First-principles data

When As2In3P (space group P3m1, trigonal) (-1% strain applied along the [0001] axis) is calculated with PBEsol, the computed energy band gap is 0.00 eV. In experiments on unstrained As2In3P (alloy, F-43m), the band gap is 0.7 eV (0 K, transmission edge and photoluminescence).
When HfO3Se5Ti3 (space group Pmm2, orthorhombic) (at 3 GPa) is calculated with PBEsol, the computed energy band gap is 0.00 eV.
When MoSSe (space group P-6m2, hexagonal) is calculated with LDA, the computed energy band gap is 0.65 eV. As measured, MoSSe (Janus 1H monolayer, P3m1) has an optical gap of 1.75 eV (monolayer, 77 K, photoluminescence).
We ran PBEsol on Ta2NbN3 (space group P-62m) (at 8 GPa) and found that its computed energy band gap is 0.00 eV.
We ran PBE0 on N11Na3V6 (space group P4bm, tetragonal) (-3% strain applied along the [100] axis) and found that its computed energy band gap is 2.45 eV.
When La2SSe2 (space group P-6m2, hexagonal) (+2.4% equibiaxial strain in (10-10)) is calculated with GW (G0W0 from PBE), the computed energy band gap is 2.01 eV.
We ran LDA on Hf2PtZn (space group P4mm, tetragonal) (at the lattice parameters of Ti2PtZn) and found that its computed energy band gap is 0.00 eV.
We ran PBEsol on cubic perovskite lead metastannate (space group Pm-3m, cubic) and found that its computed energy band gap is 1.31 eV. As measured, PbSnO3 (Fd-3m) has a band gap of 2.8 eV (powder, UV-vis diffuse reflectance).
When diamond (carbon) is calculated with PBE0, the computed energy band gap is 6.10 eV. Measurements on it find a band gap of 5.47 eV (diamond).
We ran HSE06@PBE on Ge2OS (space group P-4m2, tetragonal) (remark: doubtful: the step to a band edge, which was taken from another method's bands, may not hold here) and found that its computed energy band gap is 0.73 eV.
We ran HSE06 on alpha-GeTe (space group R3m) and found that its computed energy band gap is 0.94 eV. Experiment gives GeTe (R3m) an optical gap of 0.8 eV (crystalline, approximate absorption edge, probably Burstein-shifted above the true gap).
We ran HSE06@PBE on w-boron nitride (space group P63mc, hexagonal) (-0.75% equibiaxial strain in (0001)) and found that its computed energy band gap is 6.50 eV. Measurements on unstrained BN (hexagonal, P63/mmc) find a band gap of 6.4 eV (approximate).
We ran r2SCAN+rVV10 on AlLa2O6Y (space group C2/m, monoclinic) and found that its computed energy band gap is 4.41 eV.
When CoNiSi2 (space group Pmc21) (at 9 GPa) is calculated with LDA, the computed energy band gap is 0.00 eV.
We ran HSEsol on CuGaI4 (space group I-4) and found that its computed energy band gap is 2.76 eV.
We ran LDA on LuNi2Si2 (space group I4/mmm, tetragonal) (-3% equibiaxial strain in (001)) and found that its computed energy band gap is 0.00 eV.
We ran PBEsol on 24R-carborundum (+3% equibiaxial strain in (0001)) and found that its computed energy band gap is 1.41 eV. When unstrained SiC (24R, R3m) is measured, the band gap is 2.73 eV (indirect, exciton energy gap (exciton binding energy not added), low temperature, optical absorption and luminescence).
We ran PBEsol on rhombohedral potassium metaniobate (space group R3m, rhombohedral) and found that its computed energy band gap is 2.12 eV.
We ran GW (G0W0 from PBEsol) on cesium hexafluorobromate(V) (space group R-3, rhombohedral) (-2.25% strain applied along the [0001] axis) and found that its computed energy band gap is 7.07 eV.
When TaSnS2 (space group P63/mmc) is calculated with HSEsol, the computed energy band gap is 0.00 eV. In experiments on it, the band gap is 0 eV (a metal, no gap).
When ordered Cs0.5Rb0.5F (space group P4/mmm, tetragonal) is calculated with revPBE, the computed energy band gap is 5.61 eV.
We ran WC on a nanosheet of HfSSe and found that its computed energy band gap is 0.60 eV.
When PbSn4Se5 (space group I4/mmm) (+1.5% uniaxial strain along [100]) is calculated with PBE, the computed energy band gap is 0.00 eV.
We ran HSE06@PBE on O6SSr3 (space group Cmcm, orthorhombic) (at 2 GPa) and found that its computed energy band gap is 3.49 eV.